Simulation summary

Calculations on CsVOBr4 (C2) with r2SCAN+rVV10 shifted to the HSE06 gap yield a refractive index extrapolated to infinite wavelength of 2.08, an optical permittivity ε_opt of 4.31, a n(589 nm) of 2.43, a birefringence Δn at long wavelengths of 0.335, a refractive-index anisotropy at 589 nm of 0.792 and a direct-transition absorption onset at α = 1 × 10⁴ cm⁻¹ of 1.90 eV. With r2SCAN+U, we obtain for Cs2U2O5F2 (C2/m, monoclinic) a mean Bader charge on cesium atoms of 0.90 e, a mean Bader charge on uranium atoms of 2.85 e, a mean Bader charge on oxygen atoms of -1.20 e and a mean Bader charge on fluorine atoms of -0.76 e. With r2SCAN meta-GGA, we obtain for Ni2PdPt3 (P4/mmm, tetragonal) (remark: metallic, and in good metals electrons carry most of the heat) a B/G ratio of 2.51, a longitudinal acoustic velocity of 4.66 km/s, a transverse speed of sound of 2.38 km/s, a Debye velocity of 2.66 km/s, a T_Debye of 331 K and a κ_min of 0.91 W/(m K). With r2SCAN+rVV10 shifted to the HSE06 gap, we obtain for K2YInCl6 (R3, rhombohedral) a n⊥c (λ = 589 nm) of 1.78 and a refractive index along the c axis at 589 nm of 1.77. With r2SCAN meta-GGA, we obtain for Ni5GeP (P4/mmm, tetragonal) a Ni 3d PDOS at EF (states/eV/Ni atom) of 0.61, a Ge 4s PDOS at EF (states/eV/Ge atom) of 0.024, a Ge 4p PDOS at EF (states/eV/Ge atom) of 0.46 and a P 3p PDOS at EF (states/eV/P atom) of 0.28. Calculations on LaMg11Zn (C2/m, monoclinic) with r2SCAN meta-GGA yield a wavelength of the dip in R(λ) of 510 nm and a reflectivity at the bottom of the spectral dip of 74 %. With r2SCAN meta-GGA, we obtain for Ca3FeN3 (Cmcm, orthorhombic) a V/N of 15.2 Å^3/atom. With r2SCAN+rVV10, we obtain for SnTe3 (Cmcm) a perceptual lightness L* of 84, a color coordinate a* of 0.00, a CIE b* of 1 and a chroma (C*ab) of 1. With r2SCAN meta-GGA, we obtain for Ce2Pd9Sb3 (Cmcm, orthorhombic) a V/N of 18.8 Å^3/atom. Measurements on it find a volume of 18.48 Å³/atom (diffraction). With r2SCAN meta-GGA, we obtain for La2TaRh3Ge4 (P-4m2) an occupation n_4d per Rh atom of 8.3, a rhodium 4d band centre (filled states only, Fermi level at zero) of -2.63 eV, an occupation n_4s per Ge atom of 1.3, a germanium 4s band centre (filled states only, Fermi level at zero) of -8.99 eV, an occupation n_4p per Ge atom of 2.8 and a germanium 4p band centre (filled states only, Fermi level at zero) of -3.21 eV. Calculations on Ga2RuBr8 (C2/m) with r2SCAN+rVV10 yield an effective mass of holes at 26° to the c-axis of 4.6 mₑ, a hole effective mass along the b axis of 7.5 mₑ and a hole effective mass at 3° from [101] of 8.7 mₑ. Calculations on C15H15F3N2O2S (P-1, triclinic) with r2SCAN+rVV10 yield an electron mass 18° off the [1−10] direction of 3.3 mₑ, an electron mass 8° off the [110] direction of 4.9 mₑ and an electron effective mass at 10° from the normal to the ab plane of 15 mₑ. With r2SCAN meta-GGA, we obtain for BaHg(SeO4)2 (R-3, rhombohedral) an occupation n_5p per Ba atom of 6.0, an occupied Ba 5p band centre relative to the VBM of -10.37 eV, an occupation n_5d per Hg atom of 9.9, an occupied Hg 5d band centre relative to the VBM of -4.15 eV, an occupation n_4p per Se atom of 1.4 and an occupied Se 4p band centre relative to the VBM of -5.30 eV. With r2SCAN meta-GGA, we obtain for RbYMnTe3 (Cmcm, orthorhombic) a Néel temperature TN of 93 K, a MFA critical temperature Tc of 194 K, a Weiss temperature θW of -240 K, an energy width of the spin-wave spectrum of 23 meV and a spin-wave velocity vsw (maximum) of 16 km/s. Calculations on VNi2PdPt (P21/m) with r2SCAN meta-GGA yield an Im ε_inter at ħω = 3 eV of 16 and an Im ε_inter at ħω = 5 eV of 6.5. Calculations on C15H8Br2O3 (P-1, triclinic) with r2SCAN+rVV10 yield an electron mass 6° off the a-axis of 11 mₑ and a conduction-band effective mass at 6° from the c axis of 36 mₑ.